DFT results

Q: What does DFT (PBEsol) give for Na2AsH (I4mm, tetragonal)?
A: The C13 is 8.67 GPa, the C33 is 38.26 GPa, the C44 is 6.62 GPa, the speed of sound (longitudinal, polycrystalline) is 3.824 km/s and the Debye characteristic temperature from elastic data is 254.5 K.

Q: What does MACE-MPA-0 (machine-learned potential) give for Ti3RuZn4 (P4/mmm, tetragonal)?
A: The Voigt–Reuss–Hill shear modulus is 47.46 GPa, the VRH-averaged elastic modulus E is 123.4 GPa, the C11 is 168.2 GPa, the C12 is 67.73 GPa, the C13 is 80.78 GPa and the C33 is 131.5 GPa.

Q: What does DFT (PBEsol) give for moganite (SiO2) (C2/c) (+1.5% biaxial strain in the (100) plane)?
A: The atomic volume is 13.4 Å³ per atom.
Experiment gives unstrained SiO2 (C2/c) a volume of 12.67 Å³/atom (298 K, diffraction).

Q: What does DFT (PBEsol) give for Ag3HfF7 (Cm, monoclinic)?
A: The formation energy is -2.19 eV atom⁻¹.

Task: estimate the DFT-LDA result for TaNi2Pb (Fm-3m, cubic).
Answer: electronic density of states near the Fermi level (within about 0.2 eV) 0.459 states/eV per atom, mean Fermi velocity ⟨vF⟩ 4.723 10⁵ m/s, Voigt–Reuss–Hill shear modulus 36.12 GPa, VRH-averaged elastic modulus E 102.2 GPa, C11 217.0 GPa and C12 189.7 GPa

Q: What does rVV10 give for Ca2GeI6 (R-3m)?
A: The incompressibility is 17 GPa.

Task: estimate the r2SCAN+rVV10 result for WZnAl2 (I-4m2, tetragonal).
Answer: electronic density of states near the Fermi level (within about 0.2 eV) 0.124 states/eV per atom

Task: estimate the DFT (PBEsol) result for ZnAl3 (I4/mmm, tetragonal).
Answer: C13 63.21 GPa, C33 114.3 GPa, C44 28.19 GPa, unscreened plasma energy averaged over polarisation directions 11.78 eV, ωp (basal plane) 11.85 eV and c-axis unscreened plasma energy 11.65 eV